Calculations on cubic zinc silicate (Fd3̄m) with LDA+U yield a volume per atom of 9.4 Å^3/atom. Measurements on Zn2SiO4 (R-3) find a volume of 12.42 Å³/atom (diffraction).
With PET-MAD-S 1.6 (machine-learned potential), we obtain for rhombohedral C1 S1 V1 W1 (R3m) a lowest ω_opt(Γ) (< 0 if imaginary) of 174.7 1/cm.
With EAM (force field), we obtain for Ti2Ag (I4/mmm) a volume per atom of 17.9 Å^3/atom.
Calculations on Ti2CO (R-3m) with MACE-MPA-0 (machine-learned potential) (remark: without LO-TO splitting) yield a top zone-centre optical mode of 556 1/cm.